Compound  Symmetry  Case  Method  Remark  Result  experimental value
ZrRhAl5  P4/mmm  Zn substituting for Al (12-fold site), 10% Zn  DFT-HSE06  -  density of states N(E) averaged over approximately E$_F$ ± 0.4 eV 0.206 states/eV per atom  -
(11$\bar{2}$0)-oriented AlSc$_4$Zn$_3$ surface  R$\bar{3}$m, no. 166  11.7 Å slab  HSE12  doubtful: it includes the strain energy of another functional's geometry  surface energy γ 1.51 J/m2  -
GeTaV  P$\bar{6}$2m, no. 189  tin incorporated on the vanadium sublattice, 1 in every 9 substituted  DFT-HSE06  doubtful: it includes the strain energy of another functional's geometry  energy of substitution 4.03 eV  -
ordered Sn$_{0.75}$Ge$_{0.25}$Se  Pm, no. 6  -  mBEEF  -  calculated largest spacing between adjacent energy levels near the Fermi level 0.762 eV; calculated occupied-unoccupied gap 0.762 eV  -
LiScTe$_2$  Pnnm, no. 58  -  DFT-PBEsol  -  harmonic mean of the directional hole effective masses 0.218 m_0  -
(100)-oriented Ba$_4$ClSbTe$_2$ surface  I4/mmm, no. 139  13.7 Å slab  N12  -  ionization energy 2.97 eV  -
(110)-oriented CoPt$_8$ surface  I4/mmm, no. 139  5.8 Å slab  GAM  doubtful  electron work function 5.29 eV  -
Fe$_7$Mn$_4$RhSi$_4$  P$\bar{4}$3m, no. 215  -  DFT-PBEsol  -  net magnetic moment μ 0.81 μB per atom  -
AlGaO$_6$Sc$_2$  R$\bar{3}$, no. 148  -  DFT-PBEsol  -  relative permittivity ε$_r$ (electronic contribution, averaged over directions) 4.403; static refractive index n(0) averaged over directions 2.098; Δn (n$_e$ − n$_o$) -0.197  -
(10$\bar{1}$0)-oriented In$_3$Ir$_2$Mg$_3$Rh surface  P$\bar{6}$2m, no. 189  6.6 Å slab  DFT-r2SCAN  -  calculated band gap E$_g$ 0.00 eV  -
BeOSe  P2$_1$3, no. 198  -  MACE-MPA-0 (machine-learned potential)  -  V/N 11.6 Å³/atom  -
Ti  P6/mmm  Al substituting for Ti (14-fold site), 1 in 36  DFT-r2SCAN  -  energy of substitution -0.92 eV  -
CmCl3  P63/m  (10-10) surface, 12.7 Å film  DFT-PBEsol  -  electron affinity χ 4.96 eV  -
(11$\bar{2}$0)-oriented AgAlZr surface  P6$_3$/mmc, no. 194  4.5 Å slab  DFT-r2SCAN  -  density of states N(E) averaged over approximately E$_F$ ± 0.2 eV 0.895 states/eV per atom  -
O$_3$Te  R$\bar{3}$c, no. 167  germanium incorporated on the oxygen sublattice, 1 in every 24 substituted  DFT-HSE06  -  calculated largest spacing between adjacent energy levels near the Fermi level 1.490 eV; calculated occupied-unoccupied gap 1.490 eV  undoped O3Te (VF3-type rhombohedral (phase I, beta-O3Te), R-3c): band gap = 3.25 eV (powder)
(001)-oriented CoIr$_2$ surface  C2/m, no. 12  12.0 Å slab  optPBE-vdW  doubtful: it includes the strain energy of another functional's geometry  surface energy γ 2.80 J/m2  -
Ti2V2CN3  R-3m  O substituting for N (next to 6 V), 1 in 12  DFT-r2SCAN  -  lattice parameter a 2.960 Å; unit-cell parameter c 29.23 Å; mean dopant–neighbour distance over the 6 closest atoms 2.255 Å; atomic volume change ΔΩ/Ω$_0$ 0.647 %  -
HfNb$_2$S$_8$Sn  P2/m, no. 10  neutral sulfur-site vacancy (next to 1 Hf and 2 Nb), periodic cell with 24 atoms  r²SCAN+D3(BJ)  -  average outward movement of the atoms coordinating the defect site 0.317 Å; maximum host-atom displacement 0.418 Å  -
Sc3CuAl2  P4/mmm  (101) surface, 15.3 Å film  WC  -  calculated band gap E$_g$ 0.00 eV  -
Au$_3$La$_3$Pd$_2$  Cmcm, no. 63  -  DFT-PBEsol  -  V/N 23.1 Å³/atom  -
LiO  P$\bar{6}$m2, no. 187  -  DFT-HSE06  -  calculated lowest direct band-gap energy E$_{dir}$ 4.725 eV  LiO (P63/mmc): optical gap = 3.0 eV (powder, 295 K, UV/Vis diffuse reflectance)
Mg$_3$Se$_2$Te  Cc, no. 9  -  DFT-HSE06  -  V/N 28.6 Å³/atom  -
NiAu  P4/nmm  (101) surface, 10.4 Å film  EAM (force field)  -  surface energy γ 1.34 J/m2  -
Co$_3$Ni$_9$Ru$_2$Zn$_2$  Fmm2, no. 42  -  DFT-PBEsol  -  density ρ 9.830 g/cm³; nearest-neighbor distance averaged over all atoms 2.467 Å; lattice parameter a 7.048 Å; lattice constant b 7.083 Å; unit-cell parameter c 14.05 Å; Ni–neighbour distance averaged over the 12 closest atoms 2.494 Å  -
AlSr  -  slab cut parallel to the (11$\bar{2}$0) plane, thickness ~9 Å, Sn replacing the outermost Al atoms  BEEF-vdW  -  density of states N(E) averaged over approximately E$_F$ ± 0.2 eV 0.554 states/eV per atom  -
FeGa$_2$Ru$_3$  P4/mmm, no. 123  germanium incorporated on the gallium sublattice, 1 in every 8 substituted  DFT-r2SCAN  -  lattice parameter a 2.985 Å; unit-cell parameter c 8.945 Å; mean dopant–neighbour distance over the 8 closest atoms 2.563 Å; atomic volume change ΔΩ/Ω$_0$ 0.051 %  -
AuLaO$_3$  P2$_1$/m, no. 11  -  HSEsol  -  calculated band gap E$_g$ 3.35 eV  -
(100)-oriented HfPtSr surface  P4/nmm, no. 129  4.7 Å slab  DFT (LDA)  -  density of states N(E) averaged over approximately E$_F$ ± 0.2 eV 0.978 states/eV per atom  -
Mn2GaGe  I4mm  (110) surface, 7.7 Å film  DFT-r2SCAN  -  nearest-neighbor distance averaged over all atoms 2.527 Å; height difference between the highest and lowest nuclei in the film 6.673 Å; shortest nearest-neighbor distance 2.465 Å  -
AlAu$_3$Sr$_2$  Pmm2, no. 25  -  DFT-PBEsol  -  bulk modulus B 55 GPa  -
CuSc$_2$Y  Cmcm, no. 63  neutral scandium antisite on the yttrium site, periodic cell with 32 atoms  r²SCAN+SOC  -  density of states N(E) averaged over approximately E$_F$ ± 0.4 eV 0.998 states/eV per atom  -
K$_2$Na$_2$SSe  P4mm, no. 99  arsenic incorporated on the sulfur sublattice, 1 in every 4 substituted  r²SCAN+rVV10  -  net spin magnetisation per cell 1 μ_B  -